DFT results

With PBEsol, we obtain for Ti2HfCN2 (space group Imm2) (-1% uniaxial strain along [100]) an atomic volume of 10.2 Å³/atom. Calculations on the indium copper oxide In3Cu5O4 (space group Cm) with SevenNet-0 (machine-learned potential) yield an atomic volume of 16.0 Å³/atom. Calculations on rutile SnO2 (space group P4_2/mnm) (ε_biax = -0.75% in the (110) plane) with PBEsol yield an atomic volume of 12.1 Å³/atom. In experiments on unstrained SnO2 (P42/mnm), the volume is 11.92 Å³/atom (diffraction). With PBEsol, we obtain for the sodium copper oxide NaCuO (space group I4/mmm) an atomic volume of 15.0 Å³/atom. As measured, it has a volume of 15.27 Å³/atom (diffraction). With PET-MAD-S 1.6+D3(BJ) (machine-learned potential), we obtain for cubic perovskite CsCdF3 an atomic volume of 17.7 Å³/atom. With PBE, we obtain for Na2Al2SiPb (space group P4mm) an atomic volume of 23.9 Å³/atom. With GFN1-xTB (tight binding), we obtain for In4PAs2Sb (space group Amm2) an atomic volume of 29.2 Å³/atom. Calculations on TiO2-B with PBE yield an atomic volume of 12.2 Å³/atom. Measurements on TiO2 (P42/mnm) find a volume of 10.38 Å³/atom (diffraction). With PBEsol, we obtain for ZrSi3O8 (space group P-4m2) an atomic volume of 19.9 Å³/atom. With PBEsol, we obtain for the lead hafnium titanium sulfide Pb3HfTi2S9 (space group Cmmm) an atomic volume of 22.3 Å³/atom. With r2SCAN, we obtain for Ti3Mo2Cu5 (space group P3m1) an atomic volume of 14.2 Å³/atom. With PBEsol, we obtain for Sc2PCl3 (space group P4/mmm) (uniaxial [110] strain of +3%) an atomic volume of 22.2 Å³/atom.